DFT results

compound, symmetry, system, theory, remark, result, measured
h-BN, P63/mmc, +1.5% biaxial strain in the (0001) plane, r²SCAN+rVV10, -, mean atomic volume 9.1 Å³/atom, unstrained BN (P63/mmc): volume 9.04 Å³/atom (diffraction)
La4P2O3, P-6m2, -, PBE, -, ΔH_f -2.31 eV atom⁻¹, -
Co2MnGe, Fm-3m, -, LDA, -, magnetization M 1.25 μB/atom, saturation moment per atom 1.278 μB (saturation magnetisation)
Al2GaP3, I-4m2, -, PET-OMAD-S (machine-learned potential), -, mean atomic volume 20.3 Å³/atom, -
ordered Si0.5Ge2.5N4, Pm, +0.8% uniaxial strain parallel to [010], PBE, -, computed lowest direct bandgap 2.245 eV, -
cubic VSrO3, Pm-3m, +1% isotropic strain within the (111) plane, PW91, -, magnetization M 0.00 μB/atom, -
NiPtCoFe, Pmmm, -, PBE, -, mean atomic volume 12.5 Å³/atom, -
InAl3N4, Cm, -1.5% uniaxial strain along [010], PBEsol, doubtful, harmonic mean of the directional hole effective masses 0.735 m0, -
TaC, P63mc, -, PBEsol, -, electronic DOS in a window of about ±0.4 eV centered on the Fermi energy 0.373 states/eV per atom, -
ReWS3Se, -, "sheet, on the lattice of NbWS3Se", PBE, doubtful, work function φ 4.37 eV, -
2H-Ag, -, -3% isotropic strain within the (0001) plane, revPBE+D3(BJ), doubtful, strain energy E_s 23.61 meV/atom, -
TiZrBa2O6, P4/mmm, +3% axial strain along [110] at fixed cross-section, optB88-vdW, doubtful, electron effective mass m* 0.72 m0, -
AgCuRu2, Pmmm, -, PBEsol, -, mean atomic volume 13.9 Å³/atom, -
MoPt2-type Ni2V, -, -1% uniaxial strain parallel to [010], PBEsol, -, distance from nickel to the furthest atom in its first coordination sphere 2.523 Å; average transverse strain 0.432 %, -
CoRuSi4, P4/mmm, -, r²SCAN+rVV10, -, electronic DOS in a window of about ±0.2 eV centered on the Fermi energy 0.366 states/eV per atom, -
ZrGeN2, R-3m, -, MACE-MPA-0 (machine-learned potential), -, Hill shear modulus 42.35 GPa; Hill Young's modulus E_H 116.1 GPa; elastic constant C11 279.5 GPa; elastic constant C12 99.84 GPa; elastic constant C13 85.83 GPa; elastic constant C33 243.2 GPa, -
vacancy-ordered double perovskite SnRb2Cl6, Fm-3m, -1.5% uniaxial strain parallel to [110], HSE06, -, computed lowest direct bandgap 3.796 eV, "unstrained SnRb2Cl6 (Fm-3m): optical gap 4.42 eV (powder, diffuse reflectance)"
ZrPbSi2O8, Imm2, at 5 GPa, PET-OMat-S (machine-learned potential), -, mean atomic volume 10.6 Å³/atom, -
WHfO5, Pmn21, -, PBE, -, electron effective mass m* 0.62 m0, -
Fe3Mn, Cmmm, -, RPBE, doubtful: it includes the strain energy of another functional's geometry, ΔH_f 0.06 eV atom⁻¹, -
cubic HfO2, -, -, GW (G₀W₀@PBE), -, computed E_g 5.38 eV, "HfO2 (monoclinic, P21/c): band gap 5.8 eV"
marcasite-type OsP2, -, +1% uniaxial strain parallel to [100], PBEsol, -, cell parameter a 5.145 Å; unit-cell edge length b 5.875 Å; c 2.901 Å; crystallographic density D_x 9.550 g/cm3; mean distance to the closest neighbouring atom 2.283 Å; shortest bond length from Os to its first coordination sphere 2.341 Å, "OsP2 (Pnnm): a = 5.084, b = 5.874, c = 2.904 Å (120 K, diffraction, on the paper's own axes); unstrained OsP2 (orthorhombic, Pnnm): density 9.47 g/cm³"
ordered InSe0.75S0.25, Pm-3m, +3% axial strain along [111] at fixed cross-section, r²SCAN, -, electronic DOS in a window of about ±0.2 eV centered on the Fermi energy 0.488 states/eV per atom; uniaxial normal stress (compression negative) 2.259 GPa, -
Al6GaYO12, P1, lattice fixed to that of YInAl6O12, HSE03, -, computed lowest direct bandgap 5.097 eV, -
Sn4AuPd6Ag, C2/m, +2% biaxial (001) strain at constant perpendicular cell length, PBEsol, -, mean distance to the closest neighbouring atom 2.742 Å; shortest bond length from Ag to its first coordination sphere 2.861 Å; distance from silver to the furthest atom in its first coordination sphere 3.149 Å, -
La5Si5I3, C2/m, -3% isotropic strain within the (001) plane, PET-OMat-S (machine-learned potential), -, mean atomic volume 28.5 Å³/atom, -
Fe2AsBr, P-6m2, at 10 GPa, PBEsol, -, avg. Fermi velocity v_F 2.267 10⁵ m/s; largest single-site spin moment (m_max) 1.819 μ_B, -
wurtzite CdS, -, -, PBE, -, electron effective mass m* 0.12 m0, electron mass 0.2 m_e (0 K)
PdReS4, P2/m, -, LDA, -, electronic DOS in a window of about ±0.2 eV centered on the Fermi energy 0.565 states/eV per atom; Hill shear modulus 44.78 GPa; Hill Young's modulus E_H 113.8 GPa; Poisson's ratio from the Hill-averaged bulk and shear moduli 0.270, -
Zr4Hf2CB5, P3m1, -, SevenNet-0 (machine-learned potential), -, ΔH_f -0.47 eV atom⁻¹, -
ordered TiSi0.5Ge0.5, Pmmm, -, PBEsol, -, ΔH_f -0.57 eV atom⁻¹, -
NiCoGeSi, Pmm2, +1.2% isotropic strain within the (010) plane, AM05, -, electronic DOS in a window of about ±0.2 eV centered on the Fermi energy 0.543 states/eV per atom; avg. Fermi velocity v_F 3.041 10⁵ m/s; strain energy E_s 2.181 meV/atom; half-trace of the in-plane stress tensor (compression negative) 2.169 GPa, -